Sn2Ge3SSe4 (Cm), -1% biaxial strain in the (001) plane / DFT-r2SCAN / total energy per atom referenced to zero strain 1.744 meV atom⁻¹ / average of the two in-plane principal stresses (tension taken as positive) -1.081 GPa
Cu2AgCo2 (R-3m), under +2.25% shear between [0001] and [1-100] / EAM (force field) / total energy per atom referenced to zero strain 0.554 meV atom⁻¹ / τ_shear 0.595 GPa
ZnAg2Ni (P4/mmm) / DFT-PBEsol / B_0 141 GPa
cubic barium metastannate (Pm-3m), uniaxial [001] strain of -1.5%, laterally clamped / rigid-ion Morse (force field) / total energy per atom referenced to zero strain 2.777 meV atom⁻¹ / σ_uniaxial (tensile > 0) -4.338 GPa
Mg2AsI (P3m1), under biaxial strain of -2.25% in the (10-10) plane / r2SCAN0 / calculated smallest direct gap 3.629 eV
HfTiO4 (Pc), -1% uniaxial strain along [100] / DFT-PBE (remark: doubtful: the differences between the cells may be largely numerical noise or rounding) / electron effective mass m* 2.04 m_e
Nb2O3Se (P3m1) / DFT-r2SCAN / density of states within about 0.2 eV of the Fermi energy 0.986 states/eV per atom
rutile vanadium(IV) oxide / PBE+U / density of states within about 0.2 eV of the Fermi energy 0.638 states/eV per atom / degree of spin polarisation around E_F 100 % / maximum local spin moment 1.191 μB
SnSrRb2IBr5 (Pmmm) / DFT-PBEsol / electron effective mass m* 0.24 m_e
NiCoSi4 (P4/mmm), under biaxial strain of +1% in the (001) plane / DFT-PBEsol / out-of-plane strain normal to (001) -1.104 %
CaH12O6Br2 (P321), +0.5% uniaxial strain along [0001] / DFT-PBEsol / lattice parameter a 7.995 Å / c lattice constant 3.941 Å / density 2.344 g cm⁻³ / mean NN distance 1.183 Å / shortest Ca–neighbor distance in the first coordination shell 2.421 Å / longest Ca bond length in the first coordination shell 2.567 Å [experiment: unstrained CaH12O6Br2 (P321): a = 8.164, c = 4.016 Å (single crystal, X-ray diffraction), density 2.295 g/cm³]
Sn4S5Se3 (Cm), Cm atomic arrangement with 50% mixed pairs / PBE+D3(BJ) / density 5.064 g cm⁻³ / mean NN distance 2.621 Å / lattice parameter a 24.56 Å / unit-cell edge length b 3.734 Å / c lattice constant 6.451 Å / lattice parameter β (conventional cell) 104.8 °
Al5Mo (P6_322) / PET-MAD-S 1.6 (machine-learned potential) / ΔE_f -0.26 eV/atom
titanium disulphide (P-3m1), under biaxial strain of -3% in the (0001) plane / PBE+D3(BJ) / lowest optical phonon frequency at Γ (imaginary shown as negative) 190.3 cm⁻¹
cubic germanium(II) selenide / DFT-PBEsol / volume 21.4 A^3/atom [experiment: GeSe (Pnma): volume 22.57 Å³/atom (diffraction)]
MoVSe3S (P3m1), 3 GPa / DFT-HSE06 / maximum local spin moment 1.090 μB